| Formula | Symmetry | System | Theory | Remark | Result | measured |
|---|---|---|---|---|---|---|
| SrAlTaO5 | C2/c | - | DFT-HSE06 | - | calculated band gap 5.52 eV | - |
| bismuth selenide Bi$_{3}$Se$_{4}$ | No. 166 | - | r2SCAN+rVV10 | - | volume 29.1 Å³/atom | volume = 29.67 Å³/atom (diffraction) |
| SrSnTeO$_{6}$ | No. 149 | - | DFT-r2SCAN | - | lattice thermal conductivity along a at 300 K by the Boltzmann equation in r2SCAN 9.95 W/(m K); lattice thermal conductivity along b at 300 K by the Boltzmann equation in r2SCAN 9.95 W/(m K); lattice thermal conductivity along c at 300 K by the Boltzmann equation in r2SCAN 4.34 W/(m K); free path beyond which half of the heat is carried at 300 K by the Boltzmann equation in r2SCAN 36.4 nm; mean lattice thermal conductivity with one isotope of each element at 300 K by the Boltzmann equation in r2SCAN 8.21 W/(m K); share of the heat-carrying phonons' scattering that is by four-phonon collisions at 300 K by the Boltzmann equation in r2SCAN 5.1 % | - |
| hexagonal delafossite AgFeO$_{2}$ | - | - | Meep, on r2SCAN+U with the gap of HSE06 | - | wire-grid extinction ratio at 248 nm 46.7 dB; wire-grid transmittance at 248 nm 38 % | - |
| Na-Pr-Pb compound NaPrPb | No. 62 | - | DFT-r2SCAN | - | bulk modulus 38 GPa | - |
| ScSbO$_{4}$ | No. 65 | - | DFT-HSE06 | - | calculated band gap 3.50 eV | - |
| sodium nickel oxide Na$_{2}$Ni$_{3}$O$_{5}$ | No. 2 | temperature: 300, mass of: Na, mass: 92.0 | Boltzmann equation in r2SCAN+U, with Na's mass set to 92 | without scattering by spins | mean lattice thermal conductivity at 300 K by the Boltzmann equation in r2SCAN+U, with one element's mass changed 7.34 W/(m K); lattice thermal conductivity in its best direction at 300 K by the Boltzmann equation in r2SCAN+U, with one element's mass changed 8.83 W/(m K); lattice thermal conductivity in its worst direction at 300 K by the Boltzmann equation in r2SCAN+U, with one element's mass changed 6.12 W/(m K); ratio of the best direction's lattice thermal conductivity to the worst's at 300 K by the Boltzmann equation in r2SCAN+U, with one element's mass changed 1.44; mean lattice thermal conductivity with one isotope of each element at 300 K by the Boltzmann equation in r2SCAN+U, with one element's mass changed 7.39 W/(m K); lattice thermal conductivity along a at 300 K by the Boltzmann equation in r2SCAN+U, with one element's mass changed 8.38 W/(m K) | - |
| lanthanum iron oxide La$_{3}$FeO$_{6}$ | No. 36 | - | r2SCAN+U | - | largest longitudinal piezoelectric strain coefficient 1.7 pC/N; largest longitudinal piezoelectric stress coefficient 0.09 C/m²; largest transverse coefficient e31,f of a clamped film 0.33 C/m²; hydrostatic piezoelectric coefficient 1.6 pC/N; least principal strain coefficient in a field along the polar axis -1.0 pC/N; largest piezoelectric shear coefficient 4.5 pC/N | - |
| BiMnS$_{2}$Cl | No. 62 | (100)-oriented surface | DFT-r2SCAN | - | surface energy 0.30 J/m2 | - |
| manganese cobalt boride Mn$_{3}$CoB$_{4}$ | No. 6 | (012)-oriented surface | DFT-r2SCAN | - | surface energy 2.12 J/m2 | - |
| Mg$_{3}$Se$_{2}$S | No. 164 | - | r2SCAN+rVV10 | - | volume 19.3 Å³/atom | - |
| perovskite CdSnO$_{3}$ | - | - | perturbation theory (r2SCAN) | - | electronic permittivity, as AMSET was given it 4.6 | - |
| indium tin telluride InSnTe | No. 166 | (0001)-oriented surface | r2SCAN+rVV10 | - | ionization energy 4.91 eV | - |
| CuSiON | No. 64 | - | DFT-HSE06 | - | lattice thermal conductivity in its best direction at 300 K by the Boltzmann equation in HSE06 38.51 W/(m K); rise in the lattice thermal conductivity in HSE06 at 300 K with one isotope of each element 2.8 % | - |
| inverse Heusler Fe$_{2}$CoGa | - | (210)-oriented surface | DFT-r2SCAN | - | work function 4.33 eV | - |
| yttrium molybdenum nitride YMoN$_{2}$ | No. 62 | - | Boltzmann equation in r2SCAN | without scattering by electrons; metallic, and in good metals electrons carry most of the heat; the lattice part leaves out scattering by electrons, so may be too high | ratio of the lattice thermal conductivity in r2SCAN at 300 K in the best direction to that in the worst 1.77; lattice thermal conductivity in r2SCAN at 300 K in the worst direction 18.65 W/(m K); mean lattice thermal conductivity at 300 K by the Boltzmann equation in r2SCAN 24.28 W/(m K) | - |